Calculated properties

[PBE] Zr4HfN5 [C2/m]: E_f = -1.77 eV/atom
[PBEsol] LaVO3 [Imma]: E_f = -2.97 eV/atom
[r²SCAN] lanthanum orthoniobate (LaNbO4) [Cmmm]: cell volume per atom = 14.8 A^3/atom; vs measured: LaNbO4 (C2/c): volume = 13.85 Å³/atom (diffraction)
[PBE] Hg3Mg2S4Se [R3m]: E_f = -0.62 eV/atom